Task: estimate the r²SCAN+D3(BJ) result for Cs2SrCdCl6 (Fm-3m).
Answer: volume 32 Å³/atom

Q: What does r2SCAN give for PdCu (P-6m2)?
A: The volume is 13 Å³/atom.
Experiment gives PdCu (Pm-3m) a volume of 13.34 Å³/atom (diffraction).

Task: estimate the SCAN result for LiNbOsGe (F-43m).
Answer: volume 14 Å³/atom

Q: What does r²SCAN+D3(BJ) give for Ca3SnF2 (Cmcm)?
A: The volume is 22 Å³/atom.

Task: estimate the rVV10 result for chalcopyrite CuAlTe2 (at p = 0.5 GPa).
Answer: volume 28 Å³/atom

Q: What does r2SCAN give for Ba4Pt (P2/m)?
A: The volume is 55 Å³/atom.

Task: estimate the LDA result for PdAl2 (Fm-3m).
Answer: volume 17 Å³/atom

Task: estimate the LDA result for Cu2PtIn (I4/mmm).
Answer: volume 14 Å³/atom